Compound & Space group & expt. & Method & Result \\
\hline
BaCoSi$_2$ & Pmmn, no. 59 & - & DFT-r2SCAN & magnetic moment 0.00 μB per atom \\
Ti$_3$Nb$_2$Mo(013) slab & P2$_1$/m, no. 11 & - & DFT-r2SCAN & surface energy 2.22 J/m² \\
ScCuSi(20-21) slab & P-62m, no. 189 & - & DFT-r2SCAN & work function 4.05 eV \\
AgCu$_2$PS$_4$ & Pmn2$_1$, no. 31 & - & DFT-r2SCAN & bulk modulus 77 GPa \\
NaSrAs3O9·3H2O & P-1 & - & r2SCAN0 & formation energy -1.50 eV per atom \\
ZnAl$_2$Se$_2$S$_2$(100) slab & C2, no. 5 & - & DFT-r2SCAN & surface energy 0.60 J/m² \\
GaAlSeS$_2$ & Cmc2$_1$, no. 36 & - & HSE06+D3 & magnetic moment 0.00 μB per atom \\
TiAl$_3$C$_3$ & P6$_3$/mmc, no. 194 & - & DFT-r2SCAN & formation energy -0.37 eV per atom \\
Y$_4$RuGa$_{12}$(111) slab & Im-3m, no. 229 & - & DFT-r2SCAN & surface energy 1.21 J/m² \\
K2PO3F & Pnma & volume = 16.29 Å³/atom (diffraction) & DFT-r2SCAN & volume 16.1 Å³ per atom \\
ZrFe$_4$Ge$_2$ & Pnnm, no. 58 & - & DFT-r2SCAN & bulk modulus 146 GPa \\
Sr$_3$SbN & P6$_3$/mmc, no. 194 & - & DFT-r2SCAN & density 4.61 g/cm³; energy above competing phases 25 meV/atom; cohesive energy 3.65 eV/atom \\
Nd$_2$Al$_3$Si(010) slab & Pmm2, no. 25 & - & DFT-r2SCAN & surface energy 1.33 J/m² \\
beta-SrCN2 & R-3m & - & DFT-r2SCAN & magnetic moment 0.00 μB per atom \\
Cu$_2$MnI$_4$(110) slab & I-42m, no. 121 & - & DFT-r2SCAN & surface energy 0.17 J/m² \\
ordered Hf$_{0.5}$Zr$_{0.5}$N & R-3m, no. 166 & - & DFT-r2SCAN & bulk modulus 270 GPa \\